Calculated properties

A neutral H interstitial in Ba₄ICl₇ (space group No. 6) (24-atom cell) was studied in HSE06@PBE (remark: doubtful), where its calculated largest eigenvalue gap in the neighborhood of the Fermi level equals 2.804 eV.

In the lab, Al0.5In0.5N (alloy, wurtzite, P63mc) shows an optical gap of 2.56 eV (film, sputtered on sapphire, degenerate n-type 10^20-10^21 cm-3, Burstein-Moss shifted). InAlN2 (space group P3m1) was studied in PBE+D3, where its calculated largest eigenvalue gap in the neighborhood of the Fermi level equals 0.980 eV and its calculated HOMO-LUMO energy gap ΔEHL equals 0.980 eV.

CsRbSnCl₆ (space group No. 216) was studied in MS2, where its calculated largest eigenvalue gap in the neighborhood of the Fermi level equals 3.153 eV and its calculated HOMO-LUMO energy gap ΔEHL equals 3.153 eV.

Zn₂SeS (space group No. 115) was studied in r²SCAN, where its calculated largest eigenvalue gap in the neighborhood of the Fermi level equals 2.173 eV and its calculated HOMO-LUMO energy gap ΔEHL equals 2.173 eV.

Experiment gives SiC (P63mc) a band gap of 3.2 eV (4H, scanning tunnelling spectroscopy). Within PBE+D3, 4H-SiC (space group No. 186) is found to have a calculated largest eigenvalue gap in the neighborhood of the Fermi level of 2.223 eV and a calculated HOMO-LUMO energy gap ΔEHL of 2.223 eV.

A neutral Se antisite on the Te site in Sb₂Se₂Te (space group No. 166) (35-atom cell) was studied in HSE, where its calculated largest eigenvalue gap in the neighborhood of the Fermi level equals 0.361 eV and its calculated HOMO-LUMO energy gap ΔEHL equals 0.361 eV.

Al₃As₂Sb (space group No. 156) was studied in HSE, where its calculated largest eigenvalue gap in the neighborhood of the Fermi level equals 1.363 eV and its calculated HOMO-LUMO energy gap ΔEHL equals 1.363 eV.

Within LAK, substitutional In on the Ge site in Mg₂GeSiO₆ (space group No. 146) (1 in 4) is found to have a calculated largest eigenvalue gap in the neighborhood of the Fermi level of 4.631 eV and a calculated HOMO-LUMO energy gap ΔEHL of 0.000 eV.

In the lab, LaAlO3 (perovskite) shows a band gap of 5.6 eV (d-state bandgap). Within HSEsol, LaAlO₃ (space group No. 74) is found to have a calculated largest eigenvalue gap in the neighborhood of the Fermi level of 5.077 eV and a calculated HOMO-LUMO energy gap ΔEHL of 5.077 eV.

When undoped AlAs (F-43m) is measured, the band gap is 2.16 eV (298 K). A neutral As vacancy in AlAs (space group Pa-3) (32-atom cell) was studied in GGA-PBE (remark: doubtful), where its calculated largest eigenvalue gap in the neighborhood of the Fermi level equals 0.296 eV.

As substituting for Se in Mg2SnZn3S3Se3 (space group P31m) (1 in 9) was studied in HSE (remark: doubtful: the step to a band edge, which was taken from another method's bands, may not hold here), where its calculated largest eigenvalue gap in the neighborhood of the Fermi level equals 0.519 eV and its calculated HOMO-LUMO energy gap ΔEHL equals 0.485 eV.

Measurements on undoped HfO2 (monoclinic, P21/c) find a band gap of 5.8 eV. Within HSE06@PBE, substitutional Bi on the Hf site in monoclinic HfO₂ (space group No. 14) (1 in 8) is found to have a calculated largest eigenvalue gap in the neighborhood of the Fermi level of 3.777 eV, a calculated HOMO-LUMO energy gap ΔEHL of 0.760 eV, a total spin moment per cell of 0.991 Bohr magnetons and a largest local spin magnetic moment μ_spin of 0.181 Bohr magnetons.

Within GFN1-xTB (tight binding), Ge substituting for Si (site 4 of 4) in SnSi4C5 (space group R3m) (1 in 16) is found to have a calculated largest eigenvalue gap in the neighborhood of the Fermi level of 2.009 eV and a calculated HOMO-LUMO energy gap ΔEHL of 2.009 eV.

Substitutional Y on the Zr site in HfZrO₄ (space group No. 88) (1 in 4) was studied in SCAN, where its calculated largest eigenvalue gap in the neighborhood of the Fermi level equals 4.655 eV and its calculated HOMO-LUMO energy gap ΔEHL equals 0.000 eV.

Within GGA-PBEsol, a neutral Ga-on-In antisite (site 1 of 2) in In2AlGaO6 (space group R3) (40-atom cell) is found to have a calculated largest eigenvalue gap in the neighborhood of the Fermi level of 1.719 eV and a calculated HOMO-LUMO energy gap ΔEHL of 1.719 eV.

In experiments on undoped Y2O3 (Ia-3), the band gap is 5.6 eV (approximate). N substituting for O (site 5 of 5) in monoclinic Y2O3 (space group C2/m) (1 in 18) was studied in HSEsol, where its calculated largest eigenvalue gap in the neighborhood of the Fermi level equals 2.752 eV, its calculated HOMO-LUMO energy gap ΔEHL equals 1.932 eV, its total spin moment per cell equals 1 Bohr magnetons and its largest local spin magnetic moment μ_spin equals 0.737 Bohr magnetons.